* Ga4Al2NAs5 (P3m1): MACE-MPA-0 (machine-learned potential) bulk modulus B 74 GPa
* Ge3N4 (Fd-3m), on the lattice of Si3N4: PET-OMat-S (machine-learned potential) bulk modulus B 487 GPa [experiment: unstrained Ge3N4 (γ, spinel, Fd-3m): bulk modulus = 295 GPa (equation of state)]
* NaCl-type NdSe: PBE bulk modulus B 64 GPa
* In2Al4N5P (P3m1): PET-MAD-S 1.6 (machine-learned potential) bulk modulus B 153 GPa
* Ga3As2P (P3m1), on the lattice of In3As2P: PET-MAD-S 1.6+D3(BJ) (machine-learned potential) bulk modulus B 25 GPa
* L12 NiPt3: EAM (force field) (remark: not the ground state) bulk modulus B 265 GPa
* β-Co: PBE bulk modulus B 204 GPa [experiment: bulk modulus = 182 GPa (300 K)]
* InGaSe2 (R3m): PET-OMat-S+D3(BJ) (machine-learned potential) bulk modulus B 29 GPa
* AlScO3 (P3m1): MACE-MPA-0 (machine-learned potential) bulk modulus B 87 GPa [experiment: AlScO3 (GdFeO3-type perovskite, Pnma): bulk modulus = 218 GPa (isothermal, from high-pressure compression)]
* SnSi7 (Pm): PET-OMat-S (machine-learned potential) bulk modulus B 77 GPa
* CoZnO2 (P1): CHGNet 0.3.0 (machine-learned potential) bulk modulus B 97 GPa
* Sb2Te3 (R-3m): PBE+D3(BJ) bulk modulus B 41 GPa [experiment: bulk modulus = 44.8 GPa (single crystal)]
* NbWSSe3 (P3m1): GFN1-xTB (tight binding) bulk modulus B 53 GPa
* Cd3F2Br4 (I4/mmm): PET-MAD-S 1.6 (machine-learned potential) bulk modulus B 31 GPa
* Nb2RuCu (P4mm): PET-OMat-S (machine-learned potential) bulk modulus B 192 GPa
* Al3P2As (P3m1): PET-MAD-S 1.6 (machine-learned potential) bulk modulus B 75 GPa
* InScAl2Sb4 (Pmm2): PET-OMAD-S (machine-learned potential) bulk modulus B 47 GPa
* L12 Ni3Pt: PBEsol bulk modulus B 238 GPa
* HgSiNP (P3m1): PBE bulk modulus B 87 GPa
* CdCr2Se4 spinel: PBEsol bulk modulus B 76 GPa [experiment: bulk modulus = 81 GPa (powder, 300 K, synchrotron XRD in helium)]
* LiAuGa2 (Fm-3m): r2SCAN bulk modulus B 81 GPa
* MoTiN2 (P-6m2): PET-MAD-S 1.6 (machine-learned potential) bulk modulus B 237 GPa
* Li2NiHfS4 (P2/m): PBE bulk modulus B 50 GPa
* Ba2BiPbS6 (C2/m): SevenNet-l3i5 (machine-learned potential) bulk modulus B 48 GPa